First-principles data

zinc-blende InSb [F-43m], (110) surface, 13.7 Å film; r2SCAN; ionization energy: 4.7 eV; vs measured: ionisation energy 4.84 eV (single crystal, (110) face, 1x1 surface)
InAlN₂ [P3m1]; PBE0@PBE; theoretical band gap: 2.8 eV; vs measured: Al0.5In0.5N (alloy, wurtzite, P63mc): optical gap 2.56 eV (film, sputtered on sapphire, degenerate n-type 10^20-10^21 cm-3, Burstein-Moss shifted)
SnPtSe₄ [P2/m], atomically thin sheet, 1-layer; PBE+D3(BJ); electron affinity: 4.6 eV
MoSTe, atomically thin sheet; LDA; hole mass (harmonic mean over directions): 4.029 m_e
InGa₂AlAs₄ [R3m], gallium-site ruthenium (RuGa) (site 1 of 4), 1/12 substitution; r2SCAN; substitution energy: 2.3 eV
GaAlSb₂ [C2]; PBE; theoretical band gap: 0.3 eV
WNi [P4/mmm], (110) surface plane, 11.3 Å thick layer; PBEsol; surface energy: 3.1 J/m2
Zn₃S₂Se [P3m1], neutral selenium vacancy (VSe) (site 2 of 2), 36-site supercell, all Δμ = 0 relative to the elemental phases; LAK (remark: doubtful: it includes the strain energy of another functional's geometry); formation energy: 3.2 eV
In₂GaP₃ [Imm2], (100) surface plane, 6.0 Å thick layer; LDA; ionization energy: 5.4 eV
AlTaO₄ [Cmc2₁]; r2SCAN; volume: 12 Å³/atom; vs measured: AlTaO4 (C2/m): volume 11.73 Å³/atom (diffraction)
Pd₂Pt₄Ge₃ [Amm2], (010) surface plane, 5.8 Å thick layer; AM05; density of states within about 0.2 eV of the Fermi level: 0.500 states/eV per atom
rock-salt MnO [Fm-3m], (001) surface, 13.0 Å film; PBEsol (remark: not the ground state); net magnetic moment: 2.3 μB/atom